crystal; symmetry; system; observed; functional; calculated Eg [eV]
portlandite (CaH2O2); -; isolated sheet, 1-layer slab; -; HSE06@PBE; 5.38
Sc3InN4; R-3m; -; -; LDA; 0.58
GeSi2; P3m1; (11-20) surface, 5.8 Å film, hydrogen-capped; -; PBE; 1.51
rhombohedral BN; -; isolated sheet, 1-layer slab; BN (R3m): optical gap = 6.15 eV (film, 1 layer, 4 K, deep-UV reflectance contrast); HSE06; 5.62
Al2NP; P3m1; (11-20) surface, 8.7 Å film; -; HSE06; 1.96
rock-salt HfN; Fm-3m; (001) surface, 4.5 Å film; bulk HfN (Fm-3m): band gap = 0 eV (a metal, no gap); WC+SOC; 0.00
scandium aluminum nitride (Sc3Al2N5); Immm, orthorhombic; -; -; PW91; 0.66
YNbO4; P2/c; (001) surface, 5.3 Å film; bulk YNbO4 (monoclinic fergusonite, C2/c): band gap = 4.55 eV (powder, UV-vis diffuse reflectance); r2SCAN; 4.59
AlN; Fm-3m; -; AlN (phase not stated): band gap = 6.2 eV (extrapolated to 0 K, Varshni fit); MS2; 5.11
Zn2GeO4; I-42d, tetragonal; -; Zn2GeO4 (R-3): band gap = 4.68 eV; HSE06@PBE; 3.86
nickel cobalt sulfide (NiCoS2); P-3m1, trigonal; (10-10) slab, film 11.6 angstroms in thickness; -; LDA; 0.00
SiO2 (0 1 0) surface; Cc, monoclinic; film 4.4 angstroms in thickness; bulk SiO2 (phase not stated): band gap = 9.0 eV (300 K); PBE0@PBE; 8.02
Cd2ZnTe3; Imm2; -; -; HSE06@PBE; 1.51
gallium aluminum nitride (GaAlN2); R-3m, rhombohedral; (11-20) slab, film 8.9 angstroms in thickness; -; HSE06@PBE; 1.44
Bi6Te5SSe3; -; sheet; -; PBEsol+D3(BJ); 1.11
W2Se3S; Cm; sheet, 1 layer; -; HSE06@PBE; 2.17
nickel sulfide (NiS); P42/mmc, tetragonal; -; NiS (hexagonal NiAs-type, low-temperature phase, P63/mmc): band gap = 0.15 eV (single crystal, optical reflectivity); PBEsol; 0.00
Fe8PbSbAs2; I4mm; -; -; rSCAN; 0.00
lanthanum carbide (LaC2); -; thin film exposing the (001) face, approx. thickness 13 Å, I instead of the outermost C; -; PBE; 0.00
MnP-type PtGe (0 1 0) surface; -; film 7.5 angstroms in thickness; bulk PtGe (Pnma): band gap = 0 eV (a metal, no gap); PBE; 0.00
molybdenum tantalum oxide (MoTa3O8); Cm, monoclinic; -; -; HSE06; 0.00
SnSSe; P3m1, trigonal; isolated sheet, 3 layers thick; SnSSe (alloy, P-3m1): band gap = 1.59 eV (nanostructure, diffuse reflectance); PBE+D3(BJ); 0.72
3R-MoSe2; R3m; sheet, 1 layer; MoSe2 (R3m): optical gap = 1.54 eV (nanostructure, 1 layer, photoluminescence); LDA+SOC; 1.43
SnSi3; Pmma; -; -; PBE; 0.00